{"compound": "Ge3Si3N8", "space_group": "C2, no. 5", "system": "neutral point defect V_N (site 4 of 4), relative to the pure elements, supercell of 28 atoms", "method": "TPSS", "remark": "doubtful: it includes the strain energy of another functional's geometry", "formation enthalpy [eV]": 4.18}
{"compound": "intermetallic AgInSn", "space_group": "Amm2, no. 38", "system": "(010) surface plane, d_slab = 6.9 Å", "method": "PET-OMAD-S (machine-learned potential)", "surface energy γ [J/m2]": 0.59}
{"compound": "Al2PSb", "space_group": "P-4m2, no. 115", "system": "neutral point defect Cu_i, 32-atom simulation cell", "method": "DFT-PBE", "maximum host-atom displacement Δr_max [Å]": 0.118}
{"compound": "GaSe", "space_group": "P-6m2", "system": "sheet, 2 layers", "method": "HSE06@PBE", "IP [eV]": 5.83, "measured": "GaSe (P-6m2): ionisation energy 5.4 eV (ultraviolet photoemission in ultrahigh vacuum)"}
{"compound": "R8 germanium", "system": "point defect C_Ge (site 1 of 2), substitution level 1/32", "method": "DFT-PBEsol", "near-Fermi-level density of states (DOS, window half-width ≈ 0.4 eV) [states/eV per atom]": 0.174}
{"compound": "gold(I) bromide (AuBr)", "system": "point defect S_Br in a sheet, substitution level 1/18", "method": "DFT-PBEsol", "remark": "doubtful", "total spin magnetic moment of the cell [μB]": 0.420, "largest on-site spin moment [μB]": 0.118}
{"compound": "intermetallic Au2AgSn", "space_group": "P-6m2, no. 187", "system": "(11-20) surface plane, d_slab = 8.3 Å", "method": "MACE-MPA-0 (machine-learned potential)", "surface energy γ [J/m2]": 0.46}
{"compound": "yttrium scandium nitride (YSc2N3)", "space_group": "Cmcm, no. 63", "system": "(001) surface plane, d_slab = 4.7 Å", "method": "r²SCAN+D3(BJ)-ATM", "IP [eV]": 3.18}
{"compound": "In2Al3As4Sb", "space_group": "Cm, no. 8", "system": "neutral point defect V_Al (site 1 of 3), relative to the pure elements, supercell of 30 atoms", "method": "DFT-PBE", "formation enthalpy [eV]": 3.49}
{"compound": "rock-salt scandium monocarbide", "space_group": "Fm-3m, no. 225", "method": "DFT-PBEsol", "atomic volume [Å³ per atom]": 12.4}
{"compound": "Cd5Se4Te", "space_group": "Cm, no. 8", "system": "point defect Ag_Cd (next to 4 Se), substitution level 1/15", "method": "vdW-DF-cx", "remark": "doubtful: it includes the strain energy of another functional's geometry", "substitution energy [eV]": 1.80}
{"compound": "FeCoNiAl", "space_group": "P4mm", "method": "PET-OMat-S (machine-learned potential)", "ΔEf [eV atom⁻¹]": -0.31}
{"compound": "CaB2PtO6", "space_group": "R-3, no. 148", "system": "point defect Si_B, 12.5% Si doping", "method": "DFT-PBE", "calculated maximum bandgap in the neighbourhood of the Fermi energy [eV]": 1.659, "calculated occupied-unoccupied gap [eV]": 0.000}
{"compound": "CdHfCl6", "space_group": "R3", "system": "sheet, 1 layer", "method": "MACE-MPA-0+D3(BJ) (machine-learned potential)", "ΔEf [eV atom⁻¹]": -1.73}
{"compound": "RbInS2", "space_group": "I-42d", "system": "(110) surface, 7.8 Å film", "method": "HSE06@PBE", "calculated min. direct gap [eV]": 3.108}
{"compound": "vanadium aluminum carbide MAX phase", "system": "(10-10) surface plane, d_slab = 10.1 Å", "method": "DFT (LDA)", "calculated band gap Eg [eV]": 0.00, "measured": "bulk V2AlC (MAX phase, P63/mmc): band gap 0 eV (a metal, no gap)"}
{"compound": "TiGeSi", "space_group": "Fdd2, no. 43", "system": "(010) surface plane, d_slab = 10.8 Å", "method": "PET-OMat-S (machine-learned potential)", "surface energy γ [J/m2]": 1.51}
{"compound": "bcc gold", "system": "(111) surface plane, d_slab = 3.7 Å", "method": "DFT-PBEsol", "surface energy γ [J/m2]": 1.35, "measured": "Au (Fm-3m): mean surface energy 1.39 J/m² (polycrystal)"}
{"compound": "intermetallic ScAu3", "space_group": "P63/mmc, no. 194", "system": "(0001) surface plane, d_slab = 12.0 Å", "method": "DFT (LDA)", "remark": "doubtful", "near-Fermi-level density of states (DOS, window half-width ≈ 0.2 eV) [states/eV per atom]": 0.662}
{"compound": "L10 NiCu", "space_group": "P4/mmm, no. 123", "method": "DFT-PBEsol", "lattice parameter a [Å]": 2.470, "lattice parameter c [Å]": 3.557, "density [g/cm3]": 9.354, "average nearest-neighbor distance [Å]": 2.470, "minimum interatomic distance [Å]": 2.470}
{"compound": "In3P2As", "space_group": "P3m1, no. 156", "system": "(11-20) surface plane, d_slab = 10.5 Å", "method": "PW91", "calculated band gap Eg [eV]": 0.97}
{"compound": "intermetallic SrAg2", "space_group": "Imma, no. 74", "system": "(110) surface plane, d_slab = 10.1 Å", "method": "DFT (r2SCAN)", "near-Fermi-level density of states (DOS, window half-width ≈ 0.2 eV) [states/eV per atom]": 0.410}
{"compound": "hafnium titanium molybdenum nitride (Hf2Ti3MoN6)", "space_group": "Cm, no. 8", "method": "PET-OMat-S (machine-learned potential)", "ΔEf [eV atom⁻¹]": -1.54}
{"compound": "ruthenium nickel silicide (RuNiSi2)", "space_group": "Pmn21, no. 31", "system": "(100) surface plane, d_slab = 7.5 Å", "method": "DFT (r2SCAN)", "surface energy γ [J/m2]": 2.16}